First-principles data

Q: What does PBE give for Cu2S [Cmcm]?
A: The average volume per atom is 16.9 Å³/atom.
When Cu2S (P43212) is measured, the volume is 15.02 Å³/atom (diffraction).

Task: estimate the PET-MAD-S 1.6 (machine-learned potential) result for cesium silver scandium chloride (Cs₂AgScCl₆) [P4/mmm, tetragonal].
Answer: average volume per atom 29.6 Å³/atom

Task: estimate the PBEsol result for Cu4TiS4 [I-42m].
Answer: average volume per atom 16.7 Å³/atom

Q: What does r2SCAN give for NiAs-type niobium monosulfide?
A: The average volume per atom is 15.6 Å³/atom.
Experimentally, it has a volume of 15.42 Å³/atom (diffraction).

Task: estimate the PET-OMAD-S (machine-learned potential) result for lead niobium zirconium oxide (Pb₂NbZrO₆) [Fm3̄m, cubic].
Answer: average volume per atom 13.7 Å³/atom

Q: What does PET-OMAD-S (machine-learned potential) give for Hg₂STe [R3m, rhombohedral]?
A: The average volume per atom is 29.9 Å³/atom.

Q: What does PBEsol give for zirconium titanium nitride (ZrTi₂N₃) [P2/m, monoclinic]?
A: The average volume per atom is 10.2 Å³/atom.

Q: What does PBE+U give for potassium bismuth vanadium oxide (KBiVO₄) [R3̄, rhombohedral]?
A: The average volume per atom is 18.8 Å³/atom.

Task: estimate the PET-MAD-S 1.6 (machine-learned potential) result for magnesium tin antimonide (Mg₁₄SnSb) [Amm2, orthorhombic] (under biaxial strain of -1.2% in the (001) plane) (remark: doubtful: it relaxed to a cell whose proportions differ from the given one's by over 8%).
Answer: average volume per atom 22.6 Å³/atom

Task: estimate the PET-MAD-S 1.6+D3(BJ) (machine-learned potential) result for lithium bismuth tin oxide (LiBiSn₂O₆) [R3, rhombohedral].
Answer: average volume per atom 12.4 Å³/atom

Q: What does SevenNet-l3i5 (machine-learned potential) give for hafnium zirconium oxide (HfZr₃O₈) [Pm, monoclinic]?
A: The average volume per atom is 21.6 Å³/atom.

Task: estimate the TPSS result for tungsten molybdenum silicide (WMoSi₄) [Cmme, orthorhombic].
Answer: average volume per atom 13.4 Å³/atom